First-principles data

With optB88-vdW, we obtain for tetragonal CaPdGa₂Ge (I4mm) a lowest zone-centre optic mode frequency (negative when imaginary) of 81.34 cm⁻¹. Calculations on rhombohedral Ca₂RhPt₃ (R-3m) with AM05 yield a formation energy from the elements of -0.78 eV/atom. Calculations on gamma′-Ni₄N (-1.6% biaxial strain in the (001) plane) with OFR2 yield an electronic DOS in a window of about ±0.2 eV centered on the Fermi energy of 1.532 states/eV per atom, a DOS spin polarization near EF of -40.97 %, a maximum local spin moment of 0.658 μ_B, a strain energy per atom of 7.392 meV per atom and an average in-plane stress (tensile positive) of -7.934 GPa. With PBEsol, we obtain for tetragonal Cu₄Co₄Pt₂MnNi (I4/mmm) a magnetization M of 0.95 Bohr magnetons per atom. Calculations on monoclinic AlGa₃S₂Se₄ (Cm) with r2SCAN+D4 yield an orientationally averaged effective hole mass (harmonic average) of 0.465 m_e. With SCAN, we obtain for CrPt3 (Pm-3m) (on the lattice of CrAu3) a magnetization M of 0.91 Bohr magnetons per atom. As measured, unstrained CrPt3 (Cu3Au type, Pm-3m) has a saturation moment per atom of 0.545 μB (0 K, ordered state). Calculations on hexagonal SrAuSb (P-6m2) with BEEF-vdW yield a V/N of 29.7 Å³ per atom. In experiments on SrAuSb (P63/mmc), the volume is 27.40 Å³/atom (diffraction). Calculations on rhombohedral LiRhTe₂ (R-3m) with PBEsol+DMFT yield a largest long-lived d-shell local moment in the paramagnetic state of 0.039 μ_B and a max. instantaneous d moment of 1.126 μ_B. With r2SCAN+SOC, we obtain for monoclinic Ag₅Ge (C2/m) an electronic DOS in a window of about ±0.2 eV centered on the Fermi energy of 0.287 states/eV per atom. With RS-DDH, we obtain for orthorhombic CsAlTe₂ (Ama2) a theoretical direct gap Eg,dir of 3.749 eV. With r²SCAN, we obtain for Sr2IrO3 (Immm) (on the lattice of Ba2IrO3) a lowest zone-centre optic mode frequency (negative when imaginary) of 57.88 cm⁻¹. Calculations on monoclinic Mg₄STe₃ (Cm) (+2% biaxial strain in the (001) plane, other dimensions held) with PBE0 yield a theoretical band gap of 3.24 eV. Calculations on trigonal CaInVF₆ (P312) (-0.75% uniaxial strain along [0001]) with HSE06 yield a lowest zone-centre optic mode frequency (negative when imaginary) of 50.25 cm⁻¹. With HSE06, we obtain for HgZn3S4 (Amm2) a V/N of 21.4 Å³ per atom. With r²SCAN, we obtain for La6IrO12 (R-3) (remark: doubtful) a conduction-band effective mass of 3.62 m_e. Calculations on cubic CaF₂ (+1.5% uniaxial strain along [110], other dimensions held) with WC yield a strain energy per atom of 0.871 meV per atom and an axial stress under uniaxial loading (tensile positive) of 2.002 GPa. With AM05, we obtain for orthorhombic MnPt₂ (Immm) (remark: not the ground state) an electronic DOS in a window of about ±0.2 eV centered on the Fermi energy of 1.159 states/eV per atom, a mean carrier speed at the Fermi energy of 3.366 10⁵ m/s, a DOS spin polarization near EF of 41.51 % and a maximum local spin moment of 3.479 μ_B. Calculations on BaRuGa3 (I4mm) with PBEsol yield an electronic DOS in a window of about ±0.2 eV centered on the Fermi energy of 0.593 states/eV per atom, a polycrystalline shear modulus in the Voigt-Reuss-Hill approximation of 22.80 GPa, an E_Hill of 59.75 GPa, an elastic stiffness c11 of 147.8 GPa, an elastic stiffness c12 of 19.87 GPa and an elastic stiffness c13 of 33.65 GPa. Calculations on InGa3NSb3 (Cm) with PBEsol yield a formation energy from the elements of 0.16 eV/atom. With LDA, we obtain for rhombohedral W₃Fe (R-3m) a magnetization M of 0.00 Bohr magnetons per atom. With PBEsol, we obtain for MgCd3SeTe3 (P3m1) (-1.5% uniaxial strain along [11-20]) a theoretical direct gap Eg,dir of 0.478 eV. Calculations on trigonal NaTlS (P3m1) with RPA@r2SCAN yield a formation energy from the elements of -0.83 eV/atom. Calculations on CaLaZn2As2 (P-3m1) with r²SCAN yield an intrinsic resistivity at 300 K of 96.9 uOhm cm. With PBEsol, we obtain for trigonal TiSi₅C₆ (P3m1) a bulk modulus K of 211 GPa. With HSE06, we obtain for K2TeO4 (I4/mmm) a bulk modulus K of 72 GPa. With rVV10, we obtain for trigonal W₂CrSe₄Te₂ (P3m1) (remark: not the ground state; doubtful; without LO-TO splitting) a top zone-centre optical mode of 324 cm⁻¹. With LDA, we obtain for rhombohedral CsBrF₆ (R-3m) a V/N of 15.5 Å³ per atom. When CsBrF6 (R-3) is measured, the volume is 17.48 Å³/atom (diffraction). Calculations on Ti3S2Se3Te (P3m1) with HSE06 (remark: doubtful: it includes the strain energy of another functional's geometry) yield a formation energy from the elements of -1.25 eV/atom. Calculations on rhombohedral TaMo₂N₃ (R32) with PBEsol yield a lowest zone-centre optic mode frequency (negative when imaginary) of 191.5 cm⁻¹, a phonon-limited basal-plane resistivity at 300 K of 27.53 uOhm cm, a c-axis electron-phonon resistivity at 300 K of 20.67 uOhm cm, an electron-phonon mass enhancement parameter λ of 0.902 and an electronic MFP λe (T = 300 K) of 3.135 nm. With PET-OMat-S (machine-learned potential), we obtain for rhombohedral BaMoF₆ (R-3) (remark: doubtful) a polycrystalline shear modulus in the Voigt-Reuss-Hill approximation of 13.59 GPa, an E_Hill of 36.69 GPa, an elastic stiffness c11 of 60.20 GPa, an elastic stiffness c12 of 23.89 GPa, an elastic stiffness c13 of 38.26 GPa and an elastic stiffness c33 of 46.30 GPa. Calculations on triclinic RaSnCl₃F₃ (P1) with r²SCAN yield a V/N of 24.5 Å³ per atom. Calculations on Ti2Bi (I4/mmm) (+3% biaxial strain in the (100) plane) with PET-OMat-S (machine-learned potential) yield a strain energy per atom of 11.14 meV per atom and an average in-plane stress (tensile positive) of 2.782 GPa.